Calculated properties

r²SCAN run on TaRuGe [P-6m2, No. 187] finished: cell volume per atom = 15.3 Å³ per atom
r²SCAN run on Cs2HgClBr3 [Immm, No. 71] finished: cell volume per atom = 38.9 Å³ per atom
PET-OMAD-S (machine-learned potential) run on InGaN2 [Pmc21, No. 26] finished: cell volume per atom = 13.3 Å³ per atom
r²SCAN run on SrAg2GeSi [I4mm, No. 107] finished: cell volume per atom = 20.8 Å³ per atom
r²SCAN run on MnFe6Ga [P-6m2, No. 187] (remark: doubtful) finished: cell volume per atom = 12.7 Å³ per atom
MACE-MPA-0 (machine-learned potential) run on Mn2Fe2NiPd2 [I4mm] finished: cell volume per atom = 12.8 Å³ per atom
r²SCAN run on Ba5SrTi4O14 [Amm2] finished: cell volume per atom = 14.1 Å³ per atom
r²SCAN run on In4PAsBi2 [Amm2, No. 38] finished: cell volume per atom = 32.4 Å³ per atom
vdW-DF3-opt2 run on Ba2Ta15O32 [R-3] finished: cell volume per atom = 12.8 Å³ per atom; vs measured: volume = 12.61 Å³/atom (diffraction)
HSE run on GaAlSb2 [I-42d] finished: cell volume per atom = 29.1 Å³ per atom
r²SCAN run on ScCoTiSi2 [C2/m] finished: cell volume per atom = 14.8 Å³ per atom
BEEF-vdW run on Nb2Ni3Al [P63/mmc, No. 194] finished: cell volume per atom = 13.7 Å³ per atom
r²SCAN run on Ir2Sb2SeS [P21, No. 4] finished: cell volume per atom = 19.4 Å³ per atom
HSE run on Sr2MgS3 [P-3m1, No. 164] finished: cell volume per atom = 23.9 Å³ per atom
EAM (force field) run on PtCu5Ni [P1, No. 1] finished: cell volume per atom = 11.6 Å³ per atom
GGA-PBEsol run on Ta4NbFe [C2/m, No. 12] finished: cell volume per atom = 16.3 Å³ per atom
GGA-PBEsol run on Ti2TaCrN3 [C2/m, No. 12] finished: cell volume per atom = 10.3 Å³ per atom
GGA-PBEsol run on Sr6TiO8 [Fm-3m, No. 225] finished: cell volume per atom = 16.6 Å³ per atom
MACE-MPA-0 (machine-learned potential) run on BaPdCl4 [Pbcn] finished: cell volume per atom = 29.3 Å³ per atom; vs measured: volume = 27.02 Å³/atom (diffraction)
rev-vdW-DF2 run on Cd3Hg5O8 [P1] finished: cell volume per atom = 15.0 Å³ per atom
LDA run on SnPtS2Se2 [C2/m, No. 12] (remark: doubtful: it relaxed to a cell whose proportions differ from the given one's by over 8%) finished: cell volume per atom = 20.3 Å³ per atom
GGA-PBEsol run on 2H-Ag finished: cell volume per atom = 16.7 Å³ per atom; vs measured: volume = 17.81 Å³/atom (diffraction)
HSEsol run on Ta5Au [Cmmm] finished: cell volume per atom = 17.4 Å³ per atom
GGA-PBEsol run on La3Y2Bi4Sb [Imm2, No. 44] finished: cell volume per atom = 32.9 Å³ per atom
PET-OMAD-S (machine-learned potential) run on TaMoSiC3 [Cm, No. 8] finished: cell volume per atom = 12.3 Å³ per atom
r²SCAN run on La4RuIr [Cmmm] finished: cell volume per atom = 32.9 Å³ per atom
PET-OMat-S+D3(BJ) (machine-learned potential) run on P2Se3 [P21/c, No. 14] (remark: doubtful: it relaxed to a cell whose proportions differ from the given one's by over 8%) finished: cell volume per atom = 23.8 Å³ per atom
GGA-PBEsol run on MgB [R-3m, No. 166] finished: cell volume per atom = 12.5 Å³ per atom
r²SCAN run on Au6In2Sn [C2/m] finished: cell volume per atom = 19.9 Å³ per atom
r²SCAN run on In2ScAg2Pd [I4/mmm, No. 139] finished: cell volume per atom = 19.3 Å³ per atom
GGA-PBEsol run on PdNi2Ge2 [Pm, No. 6] finished: cell volume per atom = 13.2 Å³ per atom
r²SCAN run on Au8Sn2SiGeSb4 [C2/m, No. 12] finished: cell volume per atom = 21.9 Å³ per atom